{"compound": "Pb3ZrS2", "space_group": "P-3m1", "method": "r2SCAN meta-GGA", "V/N [Å3/atom]": 26.9}
{"compound": "tetragonal ReAlGe", "space_group": "P4/nmm", "method": "r2SCAN meta-GGA", "net magnetization [Bohr magnetons per atom]": 0.00}
{"compound": "orthorhombic Cs2Mn3Se4", "space_group": "Ibam", "method": "GGA-PBE", "formation energy from the elements [eV/atom]": -0.84}
{"compound": "Be2GaPTe2", "space_group": "Imm2", "system": "no spin", "method": "r2SCAN meta-GGA", "incompressibility [GPa]": 66}
{"compound": "K2LiCoBr6", "space_group": "P-3m1", "method": "HSE06 hybrid DFT", "theoretical Eg (direct) [eV]": 2.73}
{"compound": "orthorhombic BaHfSe2S", "space_group": "Pnma", "method": "r²SCAN+rVV10", "density [g/cm^3]": 6.38, "formation energy with respect to competing phases [meV atom⁻¹]": -2, "crystal binding energy relative to isolated atoms [eV/atom]": 5.50}
{"compound": "BaTaWO6", "space_group": "P2/m", "system": "no spin", "method": "r2SCAN meta-GGA", "density [g/cm^3]": 8.35, "crystal binding energy relative to isolated atoms [eV/atom]": 6.77, "total density of states (TDOS) at EF [per eV per atom]": 0.159}
{"compound": "cubic Na3CoH6", "space_group": "Fm-3m", "method": "GGA-PBE", "V/N [Å3/atom]": 10.1}
{"compound": "orthorhombic CsRb2Au2Br", "space_group": "Cmcm", "method": "r²SCAN+rVV10", "V/N [Å3/atom]": 37.6}
{"compound": "tetragonal CsAgMg2Te3", "space_group": "P42/mmc", "method": "r²SCAN+rVV10", "formation energy from the elements [eV/atom]": -0.86}
{"compound": "orthorhombic AgFeTiS4", "space_group": "Imma", "method": "r2SCAN meta-GGA", "V/N [Å3/atom]": 19.4}
{"compound": "TiAs2S5", "space_group": "C2", "method": "r²SCAN+rVV10", "theoretical Eg (direct) [eV]": 0.60}
{"compound": "KFeO2", "space_group": "I-42d", "method": "r²SCAN+U, quasi-harmonic to first order", "average linear thermal expansion coefficient at 300 K (r2SCAN+U) [10⁻⁶/K]": 12.7, "mean αL (r²SCAN+U, 300–1000 K) [10⁻⁶/K]": 14.1, "mean Grüneisen coefficient at 300 K using Hubbard-corrected r2SCAN": 0.96, "thermal pressure coefficient (∂P/∂T)_V at 300 K (r2SCAN+U) [MPa/K]": 2.06}
{"compound": "tetragonal PdPtCuZn", "space_group": "I4/mmm", "method": "r²SCAN+rVV10", "G [GPa]": 61.4, "Young's modulus of elasticity [GPa]": 167}
{"compound": "Cs2SnF6", "space_group": "P-3m1", "method": "HSE06 hybrid DFT", "formation energy from the elements [eV/atom]": -2.86}
{"compound": "monoclinic NaFePd2O6", "space_group": "C2/m", "method": "r²SCAN+U", "formation energy from the elements [eV/atom]": -1.04}
{"compound": "hexagonal AuMo3S6", "space_group": "P-6m2", "method": "r²SCAN+rVV10", "formation energy from the elements [eV/atom]": -0.81}
{"compound": "hexagonal Co(OH)Cl", "space_group": "P63mc", "method": "r²SCAN+rVV10", "density [g/cm^3]": 3.80, "formation energy with respect to competing phases [meV atom⁻¹]": 23, "crystal binding energy relative to isolated atoms [eV/atom]": 3.97}
{"compound": "GdCu", "space_group": "Pm-3m", "method": "GGA-PBE", "incompressibility [GPa]": 65}
{"compound": "hexagonal Zr2TiB6", "space_group": "P6/mmm", "method": "r2SCAN meta-GGA", "formation energy from the elements [eV/atom]": -1.06}
{"compound": "cubic Na2NiCl6", "space_group": "Fm-3m", "method": "GGA-PBE", "net magnetization [Bohr magnetons per atom]": 0.00}
{"compound": "orthorhombic Hf5NiOs4", "space_group": "Cmcm", "method": "r2SCAN meta-GGA", "V/N [Å3/atom]": 17.0}
{"compound": "Li5Nd4LuSe2S8", "space_group": "P-1", "method": "r2SCAN meta-GGA", "incompressibility [GPa]": 45}
{"compound": "KCoIO6", "space_group": "C2/c", "method": "r²SCAN+U", "remark": "the magnetic order is undecided", "net magnetization [Bohr magnetons per atom]": 0.11}
{"compound": "tetragonal TiW2O6", "space_group": "P42/mnm", "method": "r2SCAN meta-GGA", "incompressibility [GPa]": 282}
{"compound": "triclinic (N4H4)(Cl2)2", "space_group": "P-1", "method": "r²SCAN+rVV10", "ν of the most intense IR absorption [cm-1]": 891, "integrated molar absorption coefficient of the strongest IR line [km/mol per formula unit]": 389, "total IR intensity per unit volume [km/mol per Å³]": 41.23, "ω_max(Γ) without LO-TO splitting [cm-1]": 3479}
{"compound": "trigonal Hf3Zr3N", "space_group": "P31m", "method": "GGA-PBEsol", "V/N [Å3/atom]": 19.5}
{"compound": "SmSI", "space_group": "R-3m", "method": "GGA-PBE", "V/N [Å3/atom]": 36.2, "experimental value": "volume 32.42 Å³/atom (diffraction)"}
{"compound": "orthorhombic CaSc2ThO6", "space_group": "Pmn21", "method": "r2SCAN meta-GGA", "density [g/cm^3]": 5.94, "formation energy with respect to competing phases [meV atom⁻¹]": 56, "crystal binding energy relative to isolated atoms [eV/atom]": 7.10}
{"compound": "monoclinic Tl2HgO2", "space_group": "C2/m", "method": "r²SCAN+rVV10", "V/N [Å3/atom]": 20.9}
{"compound": "triclinic TaI3Br", "space_group": "P-1", "method": "HSE06 hybrid DFT", "theoretical bandgap energy [eV]": 1.57}
{"compound": "CuTe2I", "space_group": "P21/c", "method": "GGA-PBE", "density [g/cm^3]": 5.24, "formation energy with respect to competing phases [meV atom⁻¹]": -21, "crystal binding energy relative to isolated atoms [eV/atom]": 2.54}